Computed values

KCoTe2 in R3m, on the lattice of KCoSe2 by mBEEF => electronic density of states near the Fermi level (within about 0.2 eV) 0.221 states/eV per atom, ⟨v_F⟩ 2.207 10⁵ m/s
WMo3Ta2 in Cmmm by EAM (force field) => incompressibility 243 GPa
K3RbSeSO6 in P3m1 by r²SCAN+D3(BJ) => average high-frequency dielectric constant 2.494, zero-frequency electronic refractive index (directional average) 1.579, linear birefringence (e-ray index minus o-ray index) -0.045
diindium pentatelluride in I4/m, -4.5% equibiaxial strain in (001) by PET-OMAD-S (machine-learned potential) => average volume per atom 30.9 Å³/atom [measured: unstrained In2Te5 (C2/c): volume = 35.19 Å³/atom (diffraction)]
B3 beryllium selenide, sheared by +1.5% between the [001] and [110] axes by HLE16 => theoretical E_g (direct) 4.957 eV [measured: unstrained BeSe (zincblende, F-43m): smallest direct gap = 5.5 eV (direct gap at zone centre)]
Mg2ScSn in P4/mmm, at 2 GPa by HISS => theoretical band gap 0.00 eV
ζ′-SnAu5, uniaxially strained by +0.75% along [0001] by HISS => average volume per atom 18.3 Å³/atom [measured: unstrained SnAu5 (R32): volume = 17.88 Å³/atom (diffraction)]
Al3Ga3TeSe2S3 in P31m by r²SCAN+D3(BJ) => average electron effective mass 0.53 m_e
Mn3CaO6 in R3 by r2SCAN => E_f -2.33 eV atom⁻¹
W2TiTa in P2/m by SevenNet-0 (machine-learned potential) => lowest optical phonon frequency at Γ (imaginary shown as negative) 62.45 cm-1
Sn6S3Te2Se in Cm by PBEsol => volumetric mass density 5.983 g cm⁻³, mean distance to the closest neighbouring atom 2.861 angstrom, lattice constant a 7.302 angstrom, b 12.71 angstrom, c 7.270 angstrom, β (conventional cell) 110.0 deg
TiZrBr8 in P2 by LDA (remark: doubtful: it includes the strain energy of another functional's geometry) => E_f -1.61 eV atom⁻¹
Au3CuAg2 in C2/m, +3% uniaxial strain along [010], other dimensions held by rev-vdW-DF2 => electronic density of states near the Fermi level (within about 0.2 eV) 0.280 states/eV per atom
Na5KH4F2 in Cmmm by r2SCAN => static dielectric constant κ 10.8
beta-gallia, -1.5% equibiaxial strain in (001) by PET-OMAD-S (machine-learned potential) => strain energy 4.521 meV per atom, average of the two in-plane principal stresses (tension taken as positive) -4.626 GPa
SrBa4Te5 in R-3m by rev-vdW-DF2 => lowest optical phonon frequency at Γ (imaginary shown as negative) 37.51 cm-1
ZrHfGe2O8 in Cm, external pressure of 5 GPa by r²SCANh+SOC => theoretical E_g (direct) 5.646 eV
Ti2ZrLuP2 in I4mm, -1.5% equibiaxial strain in (001) by r2SCAN => electronic density of states near the Fermi level (within about 0.2 eV) 0.629 states/eV per atom, strain energy 7.210 meV per atom, average of the two in-plane principal stresses (tension taken as positive) -4.663 GPa
AlIn3P4 in I-42m by PBEsol => incompressibility 71 GPa
AlCoGe in P4/nmm, +1% equibiaxial strain in (110) by PBEsol+DMFT => largest long-lived d-shell local moment in the paramagnetic state 0.270 μ_B, max. instantaneous d moment 1.359 μ_B, quasiparticle mass enhancement factor m*/m_b 1.460
Cd2Cs2BrCl5 in Cm by PBEsol => polycrystalline shear wave velocity 1.551 km s⁻¹, Debye temperature from elastic constants 168.4 K
Al2BiSbO8 in Immm by HSE12 => hole conductivity effective mass (directional harmonic mean) 1.262 m_e, polycrystalline shear modulus in the Voigt-Reuss-Hill approximation 123.6 GPa, VRH Young's modulus 312.9 GPa, highest Gamma-point phonon wavenumber of the calculated cell 805.5 cm-1, energy relative to the composition-weighted average of AlBiO4 and AlSbO4 in their Cmmm forms 5.673 meV per atom, Poisson's ratio from the Hill-averaged bulk and shear moduli 0.266
CuLuGe in P6_3/mmc, constrained to the LuCuSi lattice by r2SCAN (remark: without LO-TO splitting) => top zone-centre optical mode 279 cm-1
CdYCsI6 in P312 by r²SCAN+SOC => hole conductivity effective mass (directional harmonic mean) 1.034 m_e